Computed values

* CdSe in Cmc21: PBEsol a 4.310 Å, unit-cell edge length b 7.458 Å, c lattice constant 7.031 Å, crystallographic density D$_x$ 5.624 g/cm^3, average nearest-neighbor distance ⟨d$_{NN}$⟩ 2.636 Å, average distance between Se and its 4 nearest neighbours 2.638 Å; vs measured: CdSe (hexagonal, class 6mm, P63mc): density = 5.68 g/cm³
* body-centered cubic lithium: r²SCAN average DOS within approximately ±0.2 eV of the Fermi level 0.437 states/eV per atom, ⟨v$_F$⟩ 9.311 10⁵ m/s, direction-averaged ω$_p$ 6.963 eV, bulk resistivity × MFP, directional mean 9.662 10⁻¹⁶ Ω m²; vs measured: plasma energy = 6.4 eV (by fitting optical data)
* B1 magnesium selenide: r2SCAN+D3(BJ) E$_f$ -1.49 eV/atom; vs measured: formation enthalpy = -272.3 kJ/mol (rocksalt, 298 K)
* C15 TaV$_2$ in #227: r²SCAN average DOS within approximately ±0.2 eV of the Fermi level 1.293 states/eV per atom
* Zr$_2$TiC$_3$ in #164: vdW-DF2 E$_f$ -0.96 eV/atom
* MoSiC$_2$ in #160: PET-MAD-S 1.6 (machine-learned potential) bulk elastic modulus 214 GPa
* BaCu2S2 in I4/mmm, -3% biaxial strain in the (001) plane: PBEsol (remark: without LO-TO splitting) highest optical phonon frequency at Γ 313 cm^-1
* ordered AlAs$_{0.5}$Sb$_{0.5}$ in #115, 3 GPa: PET-OMat-S (machine-learned potential) orientation-averaged phonon thermal conductivity at room temperature 36.50 W/(m·K), κ$_{lat}$ ⊥ c at room temperature 38.39 W/(m·K), lattice thermal conductivity in the c direction at room temperature 32.72 W/(m·K), mean κ$_{lat}$ of the monoisotopic crystal at room temperature 37.08 W/(m·K)
* ordered WGe$_{0.5}$Si$_{1.5}$ in #99: r²SCAN average DOS within approximately ±0.2 eV of the Fermi level 0.083 states/eV per atom
* rock-salt MgS in Fm-3m: PBEsol (remark: without LO-TO splitting) highest optical phonon frequency at Γ 245 cm^-1; vs measured: highest zone-centre phonon = 240 cm⁻¹ (infrared spectroscopy)
* HfNiGe in #216: PBEsol (remark: doubtful) static ε$_r$ 24.0
* YScN$_2$ in #156, in the YAlN$_2$ lattice: GW (G0W0@PBE) theoretical direct gap E$_g$,dir 3.836 eV